First-principles data

At the DD-r²SCANH level, Cr substituting for Pt in HfZrPtSe6 (Cm) (16.7% Cr) (remark: doubtful: the k-mesh, or the interpolation on it, may be too coarse) shows a net magnetic moment of the simulation cell (spin only) of 2 Bohr magnetons.
At the LDA level, the (110) facet of Ti3Cu2 (I4/mmm, tetragonal) (8.7 Å thick film) shows an electronic density of states near the Fermi level (within about 0.2 eV) of 1.055 states/eV per atom.
According to r²SCAN+rVV10, the (10-10) facet of NiRhF6 (R-3, rhombohedral) (5.7 Å thick film) has an EA of 7.70 eV.
At the r2SCAN level, NaCdAs (Pnma, orthorhombic) shows a volume of 22.7 Å3/atom. Experiment gives it a volume of 22.71 Å³/atom (diffraction).
At the SCAN+rVV10 level, the (100) facet of SrHg2In2 (I4/mmm, tetragonal) (4.6 Å thick film) (remark: doubtful: it includes the strain energy of another functional's geometry) shows a surface energy σ of 0.74 J m-2.
According to PBEsol+DMFT, the (10-11) facet of AlB2-type titanium diboride (P6/mmm, hexagonal) (6.1 Å thick film) has a largest lasting magnetic moment of any d shell in the paramagnetic regime of 0.111 Bohr magnetons, a max. instantaneous d moment of 1.542 Bohr magnetons and a quasi-particle mass in units of the bare band mass of 1.098.
According to MACE-MPA-0 (machine-learned potential), Cu2SiSeTe2 (Cmc2_1, orthorhombic) has a Voigt–Reuss–Hill shear modulus of 17.37 GPa, a Hill-averaged Young's modulus of 46.45 GPa, a Poisson's ratio (Hill) of 0.337, a polycrystalline longitudinal sound velocity of 3.603 km s⁻¹, an aggregate shear-wave velocity VS of 1.786 km s⁻¹ and a ΘD (elastic) of 204.5 K.
According to r2SCAN, substitutional calcium on the barium site in Ba2Au (I4/mmm, tetragonal) (1 of 18 replaced) has an electronic density of states near the Fermi level (within about 0.4 eV) of 0.874 states/eV per atom.
According to PBEsol, NiTi (Pnma, orthorhombic) has a ΔHf of -0.42 eV/atom. As measured, NiTi (B2, Pm-3m) has a formation enthalpy of -67 kJ/mol.
According to HSE06, the (0001) facet of IrZn2Ge (P6_3/mmc, hexagonal) (8.2 Å thick film) has a computed band-gap energy of 0.00 eV.
At the HSE06 level, a neutral As vacancy (5-fold site) in CsMgInAs2 (C2/m) (30-atom cell, from the pure elements) (remark: doubtful: it includes the strain energy of another functional's geometry) shows a formation energy of 2.94 eV.
According to PBEsol+SOC, NpRh3 (R-3m, rhombohedral) has an electronic density of states near the Fermi level (within about 0.4 eV) of 1.916 states/eV per atom, a largest atomic spin magnetic moment of 1.641 Bohr magnetons and a maximum absolute site-resolved orbital moment m_orb of 1.781 Bohr magnetons.
At the PET-OMat-S (machine-learned potential) level, the (11-20) facet of CsBiSTe (R3m, rhombohedral) (10.9 Å thick film) shows a surface energy σ of 0.22 J m-2.
According to r²SCAN+SOC, the (101) facet of Nb2Rh (I4/mcm, tetragonal) (10.0 Å thick film) (remark: doubtful: it includes the strain energy of another functional's geometry) has a surface energy σ of 2.51 J m-2.
According to OFR2, BaS6 (C2/c, monoclinic) has a ΔHf of -0.64 eV/atom.
At the HSE06 level, Ag2ZnAlTe4 (I-4, tetragonal) shows an electronic density of states near the Fermi level (within about 0.4 eV) of 0.481 states/eV per atom.
According to r2SCAN, Ti4CuNi7Al4 (P-43m, cubic) has a volume of 12.6 Å3/atom.
At the GAM level, the (010) facet of CuGe2P3 (Cc, monoclinic) (5.7 Å thick film) (remark: doubtful) shows a vacuum work function of 4.99 eV.
At the HSE06 level, the (110) facet of AlSb (aluminium antimonide) (P4_2/mnm, tetragonal) (13.3 Å thick film) shows an EA of 4.11 eV. Measurements on AlSb (F-43m) find an electron affinity of 3.65 eV (single crystal, (110) face, photoelectric threshold minus gap).
At the r²SCAN+rVV10 level, NiAs-type titanium(II) selenide shows an electronic density of states near the Fermi level (within about 0.4 eV) of 0.640 states/eV per atom.
At the PBEsol level, TaNiGa (P-6m2) shows a minimum optical phonon frequency ω_min at the Γ point (imaginary modes negative) of 103.4 cm^-1.
At the r2SCAN level, Ca5Mg3C16 (Fmmm) shows a volume of 15.7 Å3/atom.
According to PET-OMat-S (machine-learned potential), Rh8In (I4/mmm, tetragonal) has a bulk modulus B0 of 213 GPa.
At the HSE06 level, substitutional copper on the magnesium site in MgNi2In (P4/mmm, tetragonal) (1 of 8 replaced) shows an energy of substitution of 0.80 eV.